Computed values

## PbBi2RuO6 (lead bismuth ruthenium oxide) (space group No. 25)
SevenNet-0 (machine-learned potential) results
remark: doubtful: it relaxed to a cell whose proportions differ from the given one's by over 8%; without LO-TO splitting
ω_max(Γ): 696 cm^-1

## KGdSn2O6 (potassium gadolinium tin oxide) (space group No. 123)
MACE-MPA-0 (machine-learned potential) results
remark: without LO-TO splitting
ω_max(Γ): 726 cm^-1

## LaB6 (lanthanum boride) (space group No. 221)
LDA results
remark: without LO-TO splitting
ω_max(Γ): 1292 cm^-1
experiment: highest zone-centre phonon 1262 cm⁻¹ (single crystal, A1g mode, highest of the Raman-active modes, Raman scattering)

## Ba3GeO4 (space group Pm-3m)
MACE-MPA-0 (machine-learned potential) results
remark: without LO-TO splitting
ω_max(Γ): 247 cm^-1

## HfPdGe (hafnium palladium germanide) (space group No. 129)
PET-OMAD-S (machine-learned potential) results
remark: without LO-TO splitting
ω_max(Γ): 231 cm^-1

## ordered InP0.5As0.5 (space group No. 115)
LDA results
remark: without LO-TO splitting
ω_max(Γ): 304 cm^-1

## fluorite-type NiSi2, ε_biax = +1.5% in the (001) plane
GGA-PBE results
remark: without LO-TO splitting
ω_max(Γ): 334 cm^-1

## MoNbS4 (molybdenum niobium sulfide) (space group No. 187), (0001) in-plane biaxial strain of +2.4%, no out-of-plane cell relaxation
GFN1-xTB (tight binding) results
remark: without LO-TO splitting
ω_max(Γ): 386 cm^-1

## ordered Ge0.25Si0.75 (space group No. 160), (0001) in-plane biaxial strain of +3%, no out-of-plane cell relaxation
GFN1-xTB (tight binding) results
remark: without LO-TO splitting
ω_max(Γ): 379 cm^-1
experiment: Ge0.25Si0.75 (diamond-type random alloy, Fd-3m): highest zone-centre phonon 502 cm⁻¹ (film, 300 K, Raman scattering)

## 2H-SiC
GGA-PBE results
remark: without LO-TO splitting
ω_max(Γ): 816 cm^-1
experiment: SiC (3C (zinc blende), F-43m): highest zone-centre phonon 797.5 cm⁻¹ (292 K, FTIR reflectance)

## ordered W0.5Mo0.5Se2 (space group No. 187)
GFN1-xTB (tight binding) results
remark: doubtful: it relaxed to a cell whose proportions differ from the given one's by over 8%; without LO-TO splitting
ω_max(Γ): 305 cm^-1

## Sc3NbN4 (space group Pm-3m), on the lattice of HfSc3N4
PET-OMAD-S (machine-learned potential) results
remark: without LO-TO splitting
ω_max(Γ): 521 cm^-1